DFT results

formula & symmetry & case & observed & method & remark & result \\
\hline
cubic perovskite BaNbO$_3$ & - & +2% equibiaxial strain in (110) & - & PET-OMAD-S (machine-learned potential) & - & energy relative to the unstrained structure 10.26 meV/atom; average in-plane stress (σ$_{xx}$ + σ$_{yy}$)/2 (tensile > 0) 5.879 GPa \\
L12 AgCu$_3$ & Pm$\bar{3}$m & - & - & HSE06 & - & polycrystalline shear modulus in the Voigt-Reuss-Hill approximation 41.42 GPa; aggregate Young's modulus Y (VRH) 110.8 GPa; elastic constant C$_{11}$ 141.8 GPa; elastic constant C$_{12}$ 99.38 GPa; elastic constant C$_{44}$ 64.70 GPa; ν (Hill average) 0.337 \\
tetragonal Hf$_2$MoCo$_6$Al$_3$ & P4/mmm & in the Ti$_2$MoCo$_6$Al$_3$ lattice & - & mBEEF & - & average DOS within approximately ±0.4 eV of the Fermi level 0.457 states/eV per atom; spin polarisation of the electronic states near the Fermi level 23.31 %; largest single-site spin moment (m$_{max}$) 1.253 μ_B \\
CaRuC & P4/nmm & - & - & PBEsol & - & E$_{form}$ 0.05 eV per atom \\
Ca2Zn3S3Te2 & R3m & - & - & HSE06 & - & computed minimum direct band gap 1.498 eV \\
orthorhombic SeO$_3$ (selenium trioxide) & Cmcm & at a pressure of 4 GPa & - & OFR2 & - & orientationally averaged effective hole mass (harmonic average) 2.424 m0 \\
Mn5Te4 & I4/m & - & - & MACE-MPA-0 (machine-learned potential) & without LO-TO splitting & maximum zone-center phonon frequency (no LO-TO splitting) 202 cm-1 \\
monoclinic Sr$_2$Mg$_2$SiSn & P2$_1$/m & - & - & HSE06 & - & computed band gap 0.00 eV \\
tetragonal CaAl$_2$S$_4$ (calcium thioaluminate) & I422 & ε_[100] = +1.6%, uniaxial & CaAl2S4 (Fddd): optical gap 4.83 eV (at 13 K, by optical absorption, on a single crystal) & evGW0@r2SCAN & doubtful: the step to a band edge, which was taken from another method's bands, may not hold here & computed minimum direct band gap 5.678 eV \\
Re3Pt5 & Cmmm & - & - & HSE06 & - & computed band gap 0.00 eV \\
tetragonal HfTiNbGe & P4mm & - & - & PBEsol & - & E$_{form}$ -0.40 eV per atom \\
monoclinic C$_6$H$_6$N$_2$O$_5$ & P2$_1$/c & at a pressure of 4 GPa & - & HSE06+D3 & - & longest N bond length in the first coordination shell 1.270 Å; relative change in volume ΔV/V$_0$ -15.38 % \\
orthorhombic W$_6$S$_3$O & Amm2 & - & - & HSE06 & doubtful: it includes the strain energy of another functional's geometry & E$_{form}$ -0.11 eV per atom \\
monoclinic SrYAuS$_3$ & C2/m & - & - & revM11 & - & computed minimum direct band gap 5.825 eV \\
orthorhombic Ca$_2$In & Pnma & +1% equibiaxial strain in (001) & unstrained Ca2In (Pnma): volume 32.53 Å³/atom (diffraction) & r²SCAN & - & atomic volume 32.7 Å^3/atom \\
trigonal Sn$_2$As$_2$Te$_5$ & P3m1 & 21% unlike-species pairs, P3m1 ordering & - & rev-vdW-DF2 & - & atomic volume 29.9 Å^3/atom \\
rhombohedral Ge$_5$Si$_2$ & R3m & at a pressure of 3 GPa & - & SevenNet-l3i5 (machine-learned potential) & - & atomic volume 21.8 Å^3/atom \\
trigonal InGa$_3$Tl$_4$Se$_8$ & P3m1 & +0.5% equibiaxial strain in (0001) & - & r2SCAN+D3(BJ) & doubtful & c-axis lattice parameter 33.05 Å \\
orthorhombic SrCaTiO$_4$ & Cmcm & in the SrCaGeO$_4$ lattice & - & EV93 & doubtful & electron effective mass m* 0.62 m0 \\
cubic LiVRuSi & F$\bar{4}$3m & in the LiTaRuSi lattice & - & PBEsol & - & mean nearest-neighbour distance 2.592 Å; average distance from the V site to its 8 nearest neighbors 2.592 Å \\
baddeleyite-type TiO2 & P21/c & - & TiO2 (anatase, I41/amd): electron mass 1 m_e (single crystal) & r²SCAN & - & electron effective mass m* 2.14 m0 \\
rhombohedral KB$_2$SbO$_6$ & R$\bar{3}$ & - & - & HSE06 & - & bulk elastic modulus 63 GPa \\
Cs2CdClI3 & Immm & - & - & r2SCAN0 & - & computed minimum direct band gap 4.074 eV \\
CuSiO3 & Pmma & -2.4% biaxial strain in the (001) plane & - & r2SCAN+rVV10 & not the ground state & largest single-site spin moment (m$_{max}$) 0.692 μ_B \\